Calculated properties

r²SCAN run on Sb₄Al₃P₆As (#160) finished: density = 3.445 g/cm³, mean distance to the nearest neighbour = 2.482 Å, lattice constant a = 3.782 Å, lattice constant c = 96.74 Å, mean distance from the Sb site to its 4 nearest neighbours = 2.893 Å
r²SCAN run on NbPt₆Zn (#65) finished: density = 18.10 g/cm³, mean distance to the nearest neighbour = 2.750 Å, lattice constant a = 5.578 Å, lattice constant b = 16.67 Å, lattice constant c = 7.866 Å
r²SCAN run on Ti₄GaC₂Se (#187) finished: density = 5.578 g/cm³, mean distance to the nearest neighbour = 2.284 Å, lattice constant a = 3.167 Å, lattice constant c = 12.48 Å, mean distance from the Se site to its 6 nearest neighbours = 2.595 Å
r²SCAN run on Zr₃Au₃Zn₃Al₂Ga (#2) finished: density = 9.487 g/cm³, mean distance to the nearest neighbour = 2.844 Å, lattice constant a = 5.859 Å, lattice constant b = 9.045 Å, lattice constant c = 9.230 Å, mean distance from the Zr site to its 12 nearest neighbours = 2.903 Å
r²SCAN run on Sn₃Ge₁₂Pb (#156) finished: density = 5.696 g/cm³, mean distance to the nearest neighbour = 2.526 Å, lattice constant a = 4.186 Å, lattice constant c = 27.57 Å, mean distance from the Pb site to its 4 nearest neighbours = 2.663 Å
r²SCAN run on WCrIr₆ (#123) finished: density = 20.22 g/cm³, mean distance to the nearest neighbour = 2.721 Å, lattice constant a = 5.444 Å, lattice constant c = 3.851 Å, mean distance from the W site to its 12 nearest neighbours = 2.721 Å
GGA-PBEsol run on CoCu₃Ti₃Al (#21) finished: density = 6.515 g/cm³, mean distance to the nearest neighbour = 2.557 Å, lattice constant a = 5.342 Å, lattice constant b = 7.486 Å, lattice constant c = 5.356 Å, mean distance from the Cu site to its 12 nearest neighbours = 2.663 Å
r²SCAN run on Ba₃OsSb₂O₆ (#164) finished: density = 7.659 g/cm³, mean distance to the nearest neighbour = 2.253 Å, lattice constant a = 5.799 Å, lattice constant c = 7.012 Å, mean distance from the Os site to its 6 nearest neighbours = 2.116 Å
HSE run on ordered Cd₀.₂₅Hg₀.₂₅Zn₀.₅S (#39) finished: density = 5.240 g/cm³, mean distance to the nearest neighbour = 2.400 Å, lattice constant a = 8.045 Å, lattice constant b = 8.005 Å, lattice constant c = 11.26 Å
GGA-PBEsol run on Fe₂N (#164) finished: density = 7.552 g/cm³, mean distance to the nearest neighbour = 1.907 Å, lattice constant a = 2.779 Å, lattice constant c = 4.132 Å, shortest distance from Fe to another atom = 1.907 Å [experiment: c = 4.41 Å (electron diffraction); Fe2N (phase not stated): density 7.08 g/cm³ (X-ray density)]
r²SCAN run on YFe₂NiGa₄ (#166) finished: density = 7.087 g/cm³, mean distance to the nearest neighbour = 2.557 Å, lattice constant a = 4.076 Å, mean distance from the Fe site to its 10 nearest neighbours = 2.644 Å
r²SCAN run on Rb₂BaPtO₄ (#119) finished: density = 6.317 g/cm³, mean distance to the nearest neighbour = 2.267 Å, lattice constant a = 6.474 Å, lattice constant c = 7.117 Å, mean distance from the Rb site to its first shell of neighbours = 2.830 Å
r²SCAN run on MoPd4 (I4/mmm) finished: density = 11.59 g/cm³, mean distance to the nearest neighbour = 2.737 Å, lattice constant a = 2.743 Å, lattice constant c = 19.87 Å, mean distance from the Pd site to its 12 nearest neighbours = 2.773 Å
r²SCAN run on Zr4NbC5 (I4/m) finished: density = 6.797 g/cm³, mean distance to the nearest neighbour = 2.303 Å, lattice constant a = 7.366 Å, lattice constant c = 4.664 Å, mean distance from the Zr site to its 6 nearest neighbours = 2.338 Å
HSE run on AgBC₄N₄ (#215), +0.8% isotropic strain within the (001) plane finished: density = 1.909 g/cm³, mean distance to the nearest neighbour = 1.307 Å, shortest distance from N to its first shell of neighbours = 1.151 Å, longest distance from N to its first shell of neighbours = 1.151 Å, strain normal to the (001) plane = -1.415 % [experiment: unstrained AgBC4N4 (cubic, P-43m): density 1.964 g/cm³ (X-ray density)]
HSE run on Al₂Se₃S₂ (#8) finished: density = 3.500 g/cm³, mean distance to the nearest neighbour = 2.331 Å, lattice constant a = 10.38 Å, lattice constant b = 6.224 Å, lattice constant c = 7.316 Å, β of the conventional cell = 134.6 °
GGA-PBEsol run on Cr2TiW2N5 (P-6m2), P-6m2 order with 10% unlike pairs finished: density = 10.68 g/cm³, mean distance to the nearest neighbour = 2.087 Å, lattice constant a = 2.801 Å, lattice constant c = 27.00 Å
r²SCAN run on Cr2TaNbC4 (R3m), R3m order with 20% unlike pairs finished: density = 8.714 g/cm³, mean distance to the nearest neighbour = 2.147 Å
r²SCAN run on W₄CoRhAl₆ (#164) finished: density = 10.54 g/cm³, mean distance to the nearest neighbour = 2.492 Å, lattice constant a = 5.024 Å, lattice constant c = 7.634 Å, mean distance from the Co site to its 6 nearest neighbours = 2.370 Å
r²SCAN run on Sc₅Bi₄S (#139) finished: density = 7.153 g/cm³, mean distance to the nearest neighbour = 2.822 Å, lattice constant a = 4.163 Å, lattice constant c = 29.27 Å, mean distance from the Bi site to its 6 nearest neighbours = 2.976 Å
r²SCAN run on Nb₂Mn (#139) finished: density = 8.552 g/cm³, mean distance to the nearest neighbour = 2.664 Å, lattice constant a = 3.108 Å, lattice constant c = 9.676 Å, mean distance from the Nb site to its 14 nearest neighbours = 2.919 Å
GGA-PBEsol run on NaInAs (C2/m) finished: density = 4.428 g/cm³, mean distance to the nearest neighbour = 2.789 Å, lattice constant a = 10.35 Å, lattice constant b = 4.214 Å, lattice constant c = 7.452 Å, β of the conventional cell = 101.1 °
r²SCAN run on Hf₂Zr₂NbN₅ (#166) finished: density = 10.04 g/cm³, mean distance to the nearest neighbour = 2.244 Å, lattice constant a = 3.201 Å, lattice constant c = 39.29 Å, mean distance from the Zr site to its 6 nearest neighbours = 2.297 Å
GGA-PBEsol run on La2Cu4P3 (I-4m2) finished: density = 6.716 g/cm³, mean distance to the nearest neighbour = 2.482 Å, lattice constant a = 3.999 Å, lattice constant c = 19.33 Å, mean distance from the Cu site to its first shell of neighbours = 2.403 Å